compound; symmetry; case; functional; remark; result; experiment
RbKBrI (110) surface; P4/mmm, No. 123; 13.8 Å film; HSE06+D3(BJ); -; calculated smallest direct gap 5.083 eV; -
beta-TaNO; -; -; HSEsol; -; calculated smallest direct gap 3.272 eV; smallest direct gap = 2.67 eV (powder, optical)
PbSn4SeTe4; I4/mmm; (100) surface, 4.4 Å film; rev-vdW-DF2; -; calculated smallest direct gap 1.093 eV; -
Na3BrI2; I4/mmm; (110) surface, 9.4 Å film; r2SCAN-L; -; calculated smallest direct gap 4.388 eV; -
CsHS; I4/m; -; HSE; -; calculated smallest direct gap 4.613 eV; -
Ca2AsI (11-20) surface; R-3m, No. 166; 10.8 Å film; AM05; -; calculated smallest direct gap 1.430 eV; -
LaTiO3; C2/m; -; HSE; doubtful; calculated smallest direct gap 0.493 eV; LaTiO3 (Pnma): band gap = 0.2 eV (300 K, optical conductivity)
LaSO; Cmce, No. 64; -; LDA; -; calculated smallest direct gap 1.893 eV; -
BaHfS3; R-3c; (10-10) surface, 8.1 Å film; HSE; -; calculated smallest direct gap 2.906 eV; -
AlPSe3; R3; sheet, 2 layers; HSE06+D3(BJ); -; "calculated smallest direct gap 1.343 eV; hole mass (harmonic mean over directions) 0.353 m_e"; -
ZnMoO4; P2/c; (001) surface, 9.7 Å film; HSEsol; -; calculated smallest direct gap 4.743 eV; bulk ZnMoO4 (wolframite, P2/c): band gap = 3.22 eV
tetragonal silver indium selenide (110) surface; -; 4.3 Å film; HSE; -; calculated smallest direct gap 2.890 eV; bulk AgInSe2 (chalcopyrite, I-42d): band gap = 1.24 eV
lithium oxide (001) surface; P42/mnm, No. 136; 13.8 Å film; r2SCAN+D4; -; calculated smallest direct gap 3.798 eV; -
tristrontium aluminate (101) surface; I4/mmm, No. 139; 11.0 Å film; HSE; -; calculated smallest direct gap 4.384 eV; bulk Sr3Al2O6 (Pa-3): band gap = 6.3 eV
BaN3Cl (010) surface; P21/m, No. 11; 6.7 Å film; PBEsol+D3; -; calculated smallest direct gap 4.192 eV; -
ordered ZrSe1.5Te0.5; Cc, No. 9; -; HISS+SOC; -; calculated smallest direct gap 0.577 eV; -